Calculated properties

Q: What does HSE06 hybrid DFT give for GaPSSe3 (P1)?
A: The calculated smallest valence-to-conduction band gap at the same k-point is 2.994 eV.

Q: What does r2SCAN0 give for antifluorite Mg2Si (uniaxially strained by +1% along [111])?
A: The calculated smallest valence-to-conduction band gap at the same k-point is 3.451 eV.
Experiment gives unstrained Mg2Si (Fm-3m) a smallest direct gap of 2.17 eV (roughly, at 77 K, by reflectivity).

Task: estimate the PBEsol+D3(BJ) result for InGaAlAs3 (P3m1) (-1.5% uniaxial strain along [0001]).
Answer: calculated smallest valence-to-conduction band gap at the same k-point 0.376 eV

Q: What does HSE06 hybrid DFT give for Rb2NaInF6 (#87)?
A: The calculated smallest valence-to-conduction band gap at the same k-point is 7.706 eV.

Task: estimate the HSE06 hybrid DFT result for rhombohedral BaTiO3 (uniaxially strained by +0.75% along [11-20]).
Answer: calculated smallest valence-to-conduction band gap at the same k-point 4.309 eV
Measurements on unstrained BaTiO3 (P4mm) find a smallest direct gap of 3.05 eV (298 K, optical absorption).

Q: What does WC give for tetragonal ZrO2 ([100]–[001] shear strain: +1.5%)?
A: The calculated smallest valence-to-conduction band gap at the same k-point is 4.104 eV.
Experimentally, ZrO2 (tetragonal, P42/nmc) has a smallest direct gap of 5.87 eV (film, nanostructure, 5 nm layers in Al2O3 nanolaminate, Al2O3 absorption subtracted, optical transmission and reflection).

Q: What does HSE06 hybrid DFT give for InGaBP3 (#186) (-3% equibiaxial strain in (0001), other strain components zero)?
A: The calculated smallest valence-to-conduction band gap at the same k-point is 0.785 eV, the strain energy is 22.98 meV/atom and the direction-averaged in-plane stress σ_ip (positive for tension) is -6.890 GPa.

Q: What does optB86b-vdW give for Na2MgGeSe4 (I-4) (at 1 GPa) (remark: doubtful: it relaxed to a cell whose proportions differ from the given one's by over 8%)?
A: The calculated smallest valence-to-conduction band gap at the same k-point is 1.860 eV.

Q: What does HSE06 hybrid DFT give for Pb3GeSe4 (#123) (constrained to the Pb3SnSe4 lattice)?
A: The calculated smallest valence-to-conduction band gap at the same k-point is 0.692 eV.

Task: estimate the r2SCAN meta-GGA result for LiZnAs (P4/nmm).
Answer: calculated smallest valence-to-conduction band gap at the same k-point 1.236 eV
As measured, LiZnAs (F-43m) has a band gap of 1.51 eV (300 K, optical absorption edge).

Q: What does GGA-PBEsol give for GaAl2P2Sb (#119)?
A: The calculated smallest valence-to-conduction band gap at the same k-point is 0.992 eV.

Task: estimate the PBEsol+U result for AgInGeO4 (#82).
Answer: calculated smallest valence-to-conduction band gap at the same k-point 0.678 eV

Task: estimate the HSE06 hybrid DFT result for Cu2InAlS4 (#121) (constrained to the Cu2GaAlS4 lattice).
Answer: calculated smallest valence-to-conduction band gap at the same k-point 2.073 eV

Task: estimate the HSE06 hybrid DFT result for tetragonal BaPbO3 (I4/mcm) (+2% biaxial strain in the (100) plane).
Answer: calculated smallest valence-to-conduction band gap at the same k-point 0.440 eV

Q: What does HSE06 hybrid DFT give for CsK3Cl4 (#65) ((010) in-plane biaxial strain of +1.5%)?
A: The calculated smallest valence-to-conduction band gap at the same k-point is 6.121 eV, the strain energy is 1.778 meV/atom and the direction-averaged in-plane stress σ_ip (positive for tension) is 0.519 GPa.

Task: estimate the M06-HF result for MgSnPSb (#24).
Answer: calculated smallest valence-to-conduction band gap at the same k-point 4.781 eV

Q: What does GGA-PBEsol give for Cd2GeSiAs4 (#82) (under 1.5 GPa)?
A: The calculated smallest valence-to-conduction band gap at the same k-point is 0.279 eV.

Q: What does r2SCAN+SOC give for La3AlS6 (#156)?
A: The calculated smallest valence-to-conduction band gap at the same k-point is 1.457 eV.

Q: What does HSE06 hybrid DFT give for MgCdHgZnO4 (#8)?
A: The calculated smallest valence-to-conduction band gap at the same k-point is 1.145 eV.

Q: What does OFR2 give for NaIn3P2Se2 (#115)?
A: The calculated smallest valence-to-conduction band gap at the same k-point is 0.916 eV.

Task: estimate the HSE12s result for K2NaOI (#123).
Answer: calculated smallest valence-to-conduction band gap at the same k-point 2.641 eV

Task: estimate the DD-r2SCANH result for Rb2HfI6 (#148).
Answer: calculated smallest valence-to-conduction band gap at the same k-point 4.121 eV

Task: estimate the HSE06 hybrid DFT result for CsAgPo (P4/nmm) (+3% biaxial strain in the (001) plane, other dimensions held).
Answer: calculated smallest valence-to-conduction band gap at the same k-point 1.032 eV

Q: What does HSE12s give for KSr2AsO (#123)?
A: The calculated smallest valence-to-conduction band gap at the same k-point is 1.272 eV and the orientationally averaged effective hole mass (harmonic average) is 0.353 m₀.

Task: estimate the r2SCAN meta-GGA result for CsK3Au2As2 (Pm).
Answer: calculated smallest valence-to-conduction band gap at the same k-point 1.131 eV

Task: estimate the GW (G₀W₀@PBE) result for BN (#194) (atoms initially in the NiAs-type arrangement).
Answer: calculated smallest valence-to-conduction band gap at the same k-point 5.887 eV
Experiment gives BN (hexagonal (h-BN), P63/mmc) a smallest direct gap of 6.45 eV (film, doped, 300 K, photocurrent excitation spectroscopy).

Task: estimate the SCAN0 result for Rb2NaIrO6 (#225).
Answer: calculated smallest valence-to-conduction band gap at the same k-point 2.046 eV and optical transition energy (median) 3.653 eV

Task: estimate the r2SCAN meta-GGA result for Ca2Cd2ZnTe5 (#160).
Answer: calculated smallest valence-to-conduction band gap at the same k-point 1.413 eV

Q: What does DD-r2SCANH give for CaMgAsCl (#166) (under 1.5 GPa)?
A: The calculated smallest valence-to-conduction band gap at the same k-point is 4.114 eV.

Q: What does HSE06 hybrid DFT give for Zn5S2SeTe2 (#8)?
A: The calculated smallest valence-to-conduction band gap at the same k-point is 1.959 eV.

Q: What does HSE06 hybrid DFT give for GaAl2B2N5 (#44)?
A: The calculated smallest valence-to-conduction band gap at the same k-point is 4.147 eV.

Task: estimate the HSE06 hybrid DFT result for Rb2KAu3Sb2 (#166) (under 2 GPa).
Answer: calculated smallest valence-to-conduction band gap at the same k-point 1.702 eV